According to MACE-MPA-0 (machine-learned potential), trigonal zinc germanium nitride [P3m1] (remark: without LO-TO splitting) has a highest phonon wavenumber at q = 0 (without LO–TO splitting) of 716 cm⁻¹. As measured, ZnGeN2 (Pna21) has a highest zone-centre phonon of 785.9 cm⁻¹ (single crystal, polarized micro-Raman).
At the PET-OMAD-S+D3(BJ) (machine-learned potential) level, trigonal ordered Mg0.5Zn0.5Se [P3m1] (remark: without LO-TO splitting) shows a highest phonon wavenumber at q = 0 (without LO–TO splitting) of 303 cm⁻¹.
At the SevenNet-0 (machine-learned potential) level, rhombohedral Ba3Mg2CdB3O9F3 [R3] (remark: without LO-TO splitting) shows a highest phonon wavenumber at q = 0 (without LO–TO splitting) of 1241 cm⁻¹.
According to MACE-MPA-0 (machine-learned potential), tetragonal GaAl2Sb3 [I-4m2] (-0.5% uniaxial deformation along [001]) (remark: without LO-TO splitting) has a highest phonon wavenumber at q = 0 (without LO–TO splitting) of 292 cm⁻¹.
According to PET-OMAD-S+D3(BJ) (machine-learned potential), tetragonal niobium phosphide [I41md] (remark: without LO-TO splitting) has a highest phonon wavenumber at q = 0 (without LO–TO splitting) of 402 cm⁻¹. Measurements on it find a highest zone-centre phonon of 391 cm⁻¹ (single crystal, Raman at room temperature).
According to r2SCAN meta-GGA, cubic PtPdSi [F-43m] (remark: without LO-TO splitting) has a highest phonon wavenumber at q = 0 (without LO–TO splitting) of 325 cm⁻¹.
According to DFT (PBEsol), fluorite-type Al2Cu (at 5 GPa) (remark: without LO-TO splitting) has a highest phonon wavenumber at q = 0 (without LO–TO splitting) of 312 cm⁻¹.
According to SevenNet-0 (machine-learned potential), Ti5SnC6 [C2/m] (remark: without LO-TO splitting) has a highest phonon wavenumber at q = 0 (without LO–TO splitting) of 654 cm⁻¹.
At the PBE+D3(BJ) level, trigonal Ti3S5Se [P3m1] (remark: without LO-TO splitting) shows a highest phonon wavenumber at q = 0 (without LO–TO splitting) of 395 cm⁻¹.
According to DFT-LDA, ScAlN2 [P3m1] (remark: without LO-TO splitting) has a highest phonon wavenumber at q = 0 (without LO–TO splitting) of 672 cm⁻¹.
According to DFT (PBEsol), rhombohedral CuCNSe [R3m] (remark: without LO-TO splitting) has a highest phonon wavenumber at q = 0 (without LO–TO splitting) of 2179 cm⁻¹.
At the DFT-LDA level, orthorhombic Au5PdSn2 [Pmm2] (remark: without LO-TO splitting) shows a highest phonon wavenumber at q = 0 (without LO–TO splitting) of 168 cm⁻¹.
At the DFT (PBE) level, MgZn2HgSe4 [Pmm2] (-0.5% biaxial strain in the (001) plane) (remark: without LO-TO splitting) shows a highest phonon wavenumber at q = 0 (without LO–TO splitting) of 295 cm⁻¹.
At the rigid-ion Morse (force field) level, rhombohedral Ca3Zn2O5 [R-3m] (remark: without LO-TO splitting) shows a highest phonon wavenumber at q = 0 (without LO–TO splitting) of 667 cm⁻¹.
According to DFT (PBEsol), cubic BaSrHfPbO6 [F-43m] (remark: without LO-TO splitting) has a highest phonon wavenumber at q = 0 (without LO–TO splitting) of 786 cm⁻¹.
According to DFT-LDA, hexagonal molybdenum phosphide (at 2.5 GPa) (remark: without LO-TO splitting) has a highest phonon wavenumber at q = 0 (without LO–TO splitting) of 427 cm⁻¹. As measured, MoP (P-6m2) at ambient pressure has a highest zone-centre phonon of 409 cm⁻¹ (single crystal, Raman at room temperature).
At the DFT-LDA level, hexagonal lithium indium oxide [P63/mmc] (remark: without LO-TO splitting) shows a highest phonon wavenumber at q = 0 (without LO–TO splitting) of 934 cm⁻¹.
According to PET-MAD-S 1.6 (machine-learned potential), Ga3AlP2N2 [P3m1] (remark: without LO-TO splitting) has a highest phonon wavenumber at q = 0 (without LO–TO splitting) of 655 cm⁻¹.
According to PET-OMat-S+D3(BJ) (machine-learned potential), hexagonal gallium selenide [P-6m2] (remark: without LO-TO splitting) has a highest phonon wavenumber at q = 0 (without LO–TO splitting) of 300 cm⁻¹. In experiments on it, the highest zone-centre phonon is 308 cm⁻¹ (ε, 298 K, A1' mode, Raman).
At the PET-MAD-S 1.6 (machine-learned potential) level, tetragonal tungsten digermanide [I4/mmm] (remark: without LO-TO splitting) shows a highest phonon wavenumber at q = 0 (without LO–TO splitting) of 265 cm⁻¹.
At the PET-OMat-S (machine-learned potential) level, CdSnPBi [R3m] (remark: without LO-TO splitting) shows a highest phonon wavenumber at q = 0 (without LO–TO splitting) of 292 cm⁻¹.
At the AM05 level, chalcopyrite CdSiAs2 [I-42d] (remark: without LO-TO splitting) shows a highest phonon wavenumber at q = 0 (without LO–TO splitting) of 386 cm⁻¹.
At the DFT (PBE) level, Mg2Pb [Fm-3m] (-0.75% biaxial strain in the (001) plane) (remark: without LO-TO splitting) shows a highest phonon wavenumber at q = 0 (without LO–TO splitting) of 198 cm⁻¹.
At the DFT (PBE) level, rock-salt lanthanum bismuthide (keeping the LaSb lattice) (remark: without LO-TO splitting) shows a highest phonon wavenumber at q = 0 (without LO–TO splitting) of 117 cm⁻¹.